First-principles data

At the PBE+D3(BJ) level, BaSrF2Cl2 (Imma) shows a volume of 22 Å³ per atom.

Experimentally, SnSe (Fm-3m) has a volume of 27.27 Å³/atom (diffraction). According to MACE-MPA-0 (machine-learned potential), rocksalt SnSe has a volume of 28 Å³ per atom.

At the PET-OMAD-S (machine-learned potential) level, YIn2N3 (#71) (keeping the YSc2N3 lattice) shows a bulk modulus of 228 GPa.

At the PBE level, ordered Sn0.5Si0.125Ge0.375N (#1) (keeping the Zn4SiGe3N8 lattice) shows a mean electron mass of 0.55 electron masses.

According to PBE, LuH3O3 (#173) has a calculated smallest direct gap of 4.272 eV.

According to PET-OMAD-S (machine-learned potential), ordered ZrGa1.5Al1.5 (#115) has a volume of 17 Å³ per atom.

According to HSE06@PBE, ordered In0.5Ga0.25Al0.25N (#121) has a calculated band gap of 1.7 eV.

As measured, MoP (P-6m2) has a volume of 14.35 Å³/atom (diffraction). According to PET-MAD-S 1.6 (machine-learned potential), MoP (P63/mmc) (started as NiAs type) has a volume of 14 Å³ per atom.

At the SevenNet-0 (machine-learned potential) level, BaNi2GeAs (#12) (uniaxial strain ε = +1% along [010]) shows an energy relative to the unstrained cell of 0.437 meV/atom and a uniaxial stress, positive in tension of 0.701 GPa.

At the PET-OMAD-S+D3(BJ) (machine-learned potential) level, LiTaS3 (#161) shows an energy of formation of -1.1 eV per atom.

According to PBEsol, K2NiF4-type Sr2ZrO4 (uniaxial strain ε = +1% along [110]) has a volume of 15 Å³ per atom.

Experimentally, unstrained SrSe (Fm-3m) has a refractive index of 2.22 (at 589 nm). Experimentally, unstrained SrSe (rock-salt, Fm-3m) has an electronic permittivity of 4.9. According to PBEsol, SrSe (#225) (keeping the SrTe lattice) has a mean electronic relative permittivity of 5.088, a long-wavelength refractive index (mean over directions) of 2.256 and a birefringence (extraordinary less ordinary index) of 0.000.

At the rVV10 level, an atomically thin sheet of NbWS2Te2 (under an in-plane biaxial strain of +0.5%) shows a density of states within about 0.2 eV of the Fermi level of 0.668 states/eV per atom.

According to HSE06, ordered ZnS0.5Se0.5 (#31) has a calculated smallest direct gap of 2.811 eV.

At the PBEsol level, ordered Ta1.5Nb0.5Se5 (#25) (remark: doubtful: it includes the strain energy of another functional's geometry) shows an energy of formation of -0.3 eV per atom.

According to PBEsol, LuPb2TaO6 (R3) has a volume of 15 Å³ per atom.

According to PBE, Ge2N2O (Cmc21) (-1.2% uniaxial strain along [001]) has a longest distance from Ge to its first shell of neighbours of 1.849 Å and a mean transverse strain of 0.137 %.

At the rev-vdW-DF2 level, MnFeBr6 (#146) shows a lattice constant a of 6.378 Å, a lattice constant c of 17.97 Å, a density of 4.646 g/cm³, a mean distance to the nearest neighbour of 2.503 Å, a shortest distance from Br to its first shell of neighbours of 2.496 Å and a longest distance from Br to its first shell of neighbours of 2.553 Å.

According to PBEsol, GaAl5Sb3As3 (#6) (uniaxial strain ε = +0.5% along [001]) has an energy relative to the unstrained cell of 0.202 meV/atom and a uniaxial stress, positive in tension of 0.522 GPa.

According to PW91, Nb6WC2N5 (P3m1) (+1.5% biaxial strain in the (0001) plane) has a density of states within about 0.4 eV of the Fermi level of 0.306 states/eV per atom.

According to PET-OMAD-S (machine-learned potential), Ir2Pd (#139) (uniaxial strain ε = -2% along [001]) has an energy relative to the unstrained cell of 5.477 meV/atom and a uniaxial stress, positive in tension of -6.179 GPa.

At the PBE level, CoCuAl (#156) shows a net moment of 0.4 μB per atom.

At the PW91 level, ordered Cd0.5Zn0.5Se (#160) (remark: without LO-TO splitting) shows a top optical phonon of 204 cm⁻¹.

According to GFN1-xTB (tight binding), Ga4NPAs2 (#82) ((001) biaxial strain, ε_∥ = +2%, ε_⊥ = 0) has an energy relative to the unstrained cell of 7.282 meV/atom and a mean in-plane stress, positive in tension of 2.765 GPa.